Sr2CoSi2O7 (No. 15); r2SCAN+U; net moment 0.00 μB per atom [experiment: Sr2CoSi2O7 (P-421m): saturation moment per atom 0.2917 μB (single crystal, in a saturating field, 2 K, high-field magnetization up to 32 T)]
Mg2SiO4 (No. 164); r2SCAN; net moment 0.00 μB per atom
Zr5GaSb3 (No. 193); r2SCAN; net moment 0.00 μB per atom
MgZr5N6 (No. 12); r2SCAN; net moment 0.00 μB per atom
LiSrP (P63/mmc); r2SCAN; net moment 0.00 μB per atom
Pb2MoO5 (No. 12); r2SCAN; net moment 0.00 μB per atom
pyrochlore In2Ru2O7; r2SCAN (remark: the magnetic order is undecided); net moment 0.00 μB per atom
NaSrAs (No. 189); HSE06; net moment 0.00 μB per atom
BaCdS2 (Pnma); r2SCANh; net moment 0.00 μB per atom
Sr6Ni (No. 62); PBEsol; net moment 0.00 μB per atom
FeAlTiO5 (No. 12); r2SCAN+U; net moment 0.00 μB per atom
Ni4Au2Si7 (No. 115); r2SCAN; net moment 0.00 μB per atom